{"compound": "Sn3TiS4Se4", "space_group": "P3m1", "system": "Zr substituting for Sn (site 3 of 3), 1 in 12", "method": "DFT-HSE06", "calculated largest eigenvalue gap in the neighborhood of the Fermi level [eV]": 0.740, "calculated occupied-unoccupied gap [eV]": 0.740}
{"compound": "galena (PbS)", "system": "(001) surface, d_slab = 12.0 Å", "expt.": "bulk PbS (rocksalt, Fm-3m): smallest direct gap = 0.41 eV (300 K, direct)", "method": "DFT-HSE06", "calculated direct band gap [eV]": 1.946}
{"compound": "Al2 Ru1", "space_group": "I4/mmm", "system": "Au_Ru, 1 of 9 replaced", "method": "MACE-MPA-0 (machine-learned potential)", "substitutional energy [eV]": 1.98}
{"compound": "β-cristobalite SiO2(110) surface", "space_group": "I-42d", "system": "d_slab = 10.6 Å", "expt.": "SiO2 (amorphous): ionisation energy = 9.4 eV", "method": "DFT-r2SCAN", "valence band maximum below the vacuum level [eV]": 8.45}
{"compound": "Ge2 Hf1 O8 Zr1", "space_group": "I-4", "method": "DFT-PBEsol", "a-axis lattice constant [Å]": 4.855, "c-axis lattice parameter [Å]": 10.48}
{"compound": "Ge2 Mg1 O6 Zn1", "space_group": "R3", "method": "DFT-PBEsol", "calculated largest eigenvalue gap in the neighborhood of the Fermi level [eV]": 3.005, "calculated occupied-unoccupied gap [eV]": 3.005}
{"compound": "O6 Pb2 Sc1 Ta1", "space_group": "Amm2", "system": "Cu_Pb, 1 of 8 replaced", "method": "r²SCANh", "calculated occupied-unoccupied gap [eV]": 2.363, "net spin magnetic moment per cell [μ_B]": 1, "maximum site-projected spin moment [μ_B]": 0.686}
{"compound": "HfTi3O8", "space_group": "C222", "method": "DFT-PBEsol", "ΔH_mix relative to TiO2 (I41/amd) and HfO2 (I41/amd) [meV atom⁻¹]": 15.00}
{"compound": "Ge1 O4 Si1(001) surface", "space_group": "C2", "system": "d_slab = 12.7 Å", "method": "PBE+D3(BJ)", "EA [eV]": 5.30}
{"compound": "orthorhombic MgSiN2", "space_group": "Pna21", "system": "(100) surface, 10.6 Å film", "method": "DFT-PBE", "surface energy per unit area [J m-2]": 1.86}
{"compound": "Ni1 Si2 Ti1(100) surface", "space_group": "Pmn21", "system": "d_slab = 3.8 Å", "method": "DFT-PBEsol", "work function φ [eV]": 4.59}
{"compound": "Mg6ZnO7", "space_group": "C2/m", "system": "neutral Mg vacancy (site 3 of 3), 42-atom cell", "method": "DFT-PBEsol", "net spin magnetic moment per cell [μ_B]": 2, "maximum site-projected spin moment [μ_B]": 0.236}
{"compound": "Ti3Co3SiGe2", "space_group": "P-6", "method": "DFT-PBEsol", "average volume per atom [Å³ per atom]": 13.0}
{"compound": "As2 Te3", "space_group": "C2/m", "system": "freestanding sheet, 2-layer-thick film", "method": "PBE0@PBE", "valence band maximum below the vacuum level [eV]": 5.25}
{"compound": "Cr3Te4", "space_group": "C2/m", "system": "(001) surface, 6.1 Å film", "method": "DFT-PBE", "net magnetization [μ_B/atom]": 0.80}
{"compound": "Ag1 O3 Rb1 Ti1", "space_group": "C2/c", "method": "DFT-PBEsol", "mean clamped-ion dielectric constant": 4.461, "long-wavelength refractive index n∞ averaged over polarisation directions": 2.112}
{"compound": "Na3LiCr2O8", "space_group": "Amm2", "method": "PET-OMAD-S (machine-learned potential)", "average volume per atom [Å³ per atom]": 13.2}
{"compound": "C1 Hf2 N1(010) surface", "space_group": "Pmmn", "system": "d_slab = 9.2 Å", "method": "DFT-PBE", "surface energy per unit area [J m-2]": 1.58}
{"compound": "Ru2CoNi", "space_group": "Pmmm", "system": "(110) surface, 4.2 Å film", "method": "DFT-PBEsol", "mean density of states in a window of roughly ±0.2 eV centred on EF [states/eV per atom]": 1.322, "spin polarization around the Fermi energy [%]": -4.48, "maximum site-projected spin moment [μ_B]": 1.093}
{"compound": "HfSn3Se2S6", "system": "sheet", "method": "HSE06@PBE", "valence band maximum below the vacuum level [eV]": 6.93}
{"compound": "C54-TiSi2", "system": "Hf_Ti, 1 of 12 replaced", "method": "DFT-PBEsol", "a-axis lattice constant [Å]": 4.783, "lattice constant b [Å]": 8.211, "c-axis lattice parameter [Å]": 8.535, "doped-site bond distance d_avg, averaged over the 10 nearest neighbours [Å]": 2.715, "ΔV/V (per-atom volumes) [%]": 1.287}
{"compound": "Ge1 N2 O1 Si1", "space_group": "Cm", "method": "DFT-PBEsol", "a-axis lattice constant [Å]": 5.637, "lattice constant b [Å]": 9.111, "c-axis lattice parameter [Å]": 4.994, "volumetric mass density [g/cm3]": 3.749, "mean NN distance [Å]": 1.712, "lattice parameter β (conventional cell) [degrees]": 90.50}
{"compound": "1T-HfS2", "space_group": "P-3m1", "system": "sheet, 4 layers", "method": "PBE+D3(BJ)", "valence band maximum below the vacuum level [eV]": 6.30}
{"compound": "Cu3 Ni2", "space_group": "R-3m", "system": "Pt_Ni, dopant: Pt, 12.5%", "method": "DFT (LDA)", "mean density of states in a window of roughly ±0.4 eV centred on EF [states/eV per atom]": 0.784}
{"compound": "wurtzite ZnSe(10-10) surface", "system": "d_slab = 10.3 Å", "expt.": "ZnSe (F-43m): electron affinity = 3.9 eV", "method": "PBE+U", "EA [eV]": 3.77}
{"compound": "WSSe", "space_group": "Pm", "method": "PBE+D3(BJ)", "a-axis lattice constant [Å]": 5.568, "lattice constant b [Å]": 3.217, "c-axis lattice parameter [Å]": 12.49, "volumetric mass density [g/cm3]": 8.755, "mean NN distance [Å]": 2.450, "lattice parameter β (conventional cell) [degrees]": 90.00}
{"compound": "alpha′-Ag3In", "space_group": "Pm-3m", "system": "Pb_Ag, 1 of 24 replaced", "method": "DFT-PBE", "remark": "doubtful: it includes the strain energy of another functional's geometry", "substitutional energy [eV]": 0.57}
{"compound": "cubic BAs", "space_group": "F-43m", "expt.": "volume = 13.63 Å³/atom (diffraction)", "method": "DFT-r2SCAN", "average volume per atom [Å³ per atom]": 13.7}
{"compound": "Al2 Pb1 Si4 Sn1 Y4", "space_group": "P-1", "method": "DFT-PBE", "mean density of states in a window of roughly ±0.4 eV centred on EF [states/eV per atom]": 0.415}
{"compound": "Co4 Fe1(100) surface", "space_group": "C2/m", "system": "d_slab = 10.7 Å", "method": "DFT-PBEsol", "mean NN distance [Å]": 2.401, "slab thickness d between the centres of the outermost atoms [Å]": 9.689, "shortest interatomic distance d_min [Å]": 2.379}
{"compound": "Sb3N5", "space_group": "Cmcm", "system": "(001) surface, 5.2 Å film", "method": "DFT-PBEsol", "surface energy per unit area [J m-2]": 1.86}
{"compound": "C1 Mo1 Si1", "space_group": "I4mm", "system": "Al_C, 1 of 9 replaced", "method": "DFT-r2SCAN", "mean density of states in a window of roughly ±0.4 eV centred on EF [states/eV per atom]": 0.503}